Calculated properties

NbZr2O6 (P-3m1), +3.6% biaxial strain in the (0001) plane, other dimensions held by LAK (remark: doubtful: the average over energy may be far from the value at the Fermi level itself, and can even change the other way) => density of states within about 0.2 eV of the Fermi level 0.747 states/eV per atom
Hf<sub>2</sub>Zr<sub>2</sub>S<sub>3</sub>Se<sub>5</sub>, isolated sheet by HSE06 => calculated band gap 1.26 eV
HfSTe (P63mc) by PBE+D3(BJ) => volume 25.2 Å³ per atom
rhombohedral NaLiZrMoO<sub>6</sub> (#146) by PBEsol => static dielectric constant 39.7
hexagonal WC (#186), (0001) in-plane biaxial strain of +3.6%, no out-of-plane cell relaxation by LDA => mean distance to the nearest neighbour 2.074 Å, shortest distance from C to its first shell of neighbours 2.037 Å, longest distance from C to its first shell of neighbours 2.161 Å
tetragonal In<sub>4</sub>Ga<sub>2</sub>Sb<sub>3</sub>As<sub>3</sub> (#115) by PET-OMAD-S (machine-learned potential) => volume 29.4 Å³ per atom
tetragonal KNi<sub>2</sub>Se<sub>2</sub> (#139), biaxially strained by -2% in the (001) plane by PBEsol => density of states within about 0.2 eV of the Fermi level 1.144 states/eV per atom, energy relative to the unstrained cell 3.400 meV/atom, mean in-plane stress, positive in tension -1.411 GPa
tetragonal PbHgSSe (#123) by HSEsol => calculated band gap 0.00 eV
rhombohedral Tl<sub>6</sub>WO<sub>6</sub> (#148) by PBE => mean electron effective mass 0.68 electron masses
tetragonal TiO<sub>2</sub> (#137) by GW (G0W0@PBE) => calculated smallest direct gap 3.905 eV [experiment: TiO2 (anatase, I41/amd): smallest direct gap = 3.5 eV]
beta-Sn<sub>3</sub>N<sub>4</sub> (#176), -4.5% uniaxial strain parallel to [0001] by PBE0@PBE => calculated smallest direct gap 1.908 eV [experiment: unstrained Sn3N4 (γ, spinel, Fd-3m): band gap = 1.55 eV]
monoclinic Ba<sub>2</sub>Ti<sub>2</sub>N<sub>3</sub>F<sub>3</sub> (#8) by PBE => shortest distance from F to its first shell of neighbours 2.071 Å, longest distance from F to its first shell of neighbours 2.148 Å
matlockite-type SrFBr (#129) by GW (G0W0@PBE) => calculated smallest direct gap 7.636 eV
triclinic AgBiV<sub>4</sub>O<sub>12</sub> (#2), +3% uniaxial strain parallel to [010] by PBE => energy relative to the unstrained cell 4.767 meV/atom, uniaxial stress, positive in tension 3.356 GPa
Si4Ge3Sn (Pm), -2% biaxial strain in the (001) plane by HSE06 => calculated band gap 0.17 eV
tetragonal Pb<sub>2</sub>HfTiO<sub>6</sub> (#99) by PBE (remark: doubtful) => lattice constant c 4.300 Å
MgH2 (Pnma) by PW91 => formation energy -0.19 eV per atom [experiment: MgH2 (P42/mnm): formation enthalpy = -74 kJ/mol, or -0.256 eV/atom (from hydrogen-saturated metal and H2 gas, van't Hoff plot)]
tetragonal Ti<sub>2</sub>CN (#123), at 8 GPa by PBE => density of states within about 0.2 eV of the Fermi level 0.309 states/eV per atom, mean Fermi velocity 6.077 10⁵ m/s
monoclinic Ni<sub>2</sub>AuAg (#12), without spin polarization by PBEsol => calculated band gap 0.00 eV
cubic B<sub>4</sub>SbP<sub>3</sub> (#215) by PBEsol => density 4.136 g/cm³, mean distance to the nearest neighbour 2.015 Å, lattice constant a 4.696 Å, mean distance from the B site to its 4 nearest neighbours 2.036 Å
triclinic Na<sub>2</sub>H<sub>4</sub>NiSe<sub>2</sub>O<sub>10</sub> (#2), biaxially strained by -2% in the (100) plane by mBJ => calculated band gap 5.02 eV
monoclinic Ti<sub>4</sub>Si<sub>3</sub>Ge (#10), at 15 GPa by LDA => volume 12.9 Å³ per atom
monoclinic SnSSe (#12), under uniaxial strain of +2% in the [010] direction, other dimensions fixed by GW (G0W0@PBEsol) => calculated smallest direct gap 1.417 eV
tetragonal ZrSnTe (#129) by MACE-MPA-0 (machine-learned potential) => bulk modulus 87 GPa
trigonal In<sub>8</sub>Se<sub>5</sub>S<sub>3</sub> (#156) by PBE+D3(BJ) => hole mass (harmonic mean over directions) 0.137 m_e, shear modulus (Hill average) 15.47 GPa, Young's modulus (Hill average) 39.20 GPa, elastic constant C11 66.89 GPa, elastic constant C12 23.13 GPa
ScPb2SbO6 (Imm2), -1.6% biaxial strain in the (100) plane by PBE => longest distance from Sb to its first shell of neighbours 2.025 Å, strain normal to the (100) plane 1.011 %
rhombohedral AlGaO<sub>3</sub> (#161), biaxially strained by -2% in the (11-20) plane by HSE06@PBE => calculated band gap 5.90 eV [experiment: AlGaO3 (alloy, R-3c): band gap = 6.45 eV (film, XPS energy-loss onset)]
cubic PbSiO<sub>4</sub> (#216) by SevenNet-0 (machine-learned potential) => bulk modulus 57 GPa
hexagonal CdS (#187) by PBEsol+D3(BJ) (remark: doubtful: it includes the strain energy of another functional's geometry) => energy relative to the wurtzite structure 196.9 meV/atom
trigonal Cd<sub>5</sub>ZnS<sub>5</sub>Se (#156), at 1 GPa by PBEsol => calculated band gap 0.62 eV
MgGeO2 (P4mm) by rev-vdW-DF2 => density 3.445 g/cm³, mean distance to the nearest neighbour 2.001 Å, lattice constant a 3.774 Å, lattice constant c 4.363 Å, mean distance from the Ge site to its 4 nearest neighbours 2.099 Å
HfZr2Ni3Al3 (Amm2), +0.75% biaxial strain in the (001) plane by PBEsol => volume 15.6 Å³ per atom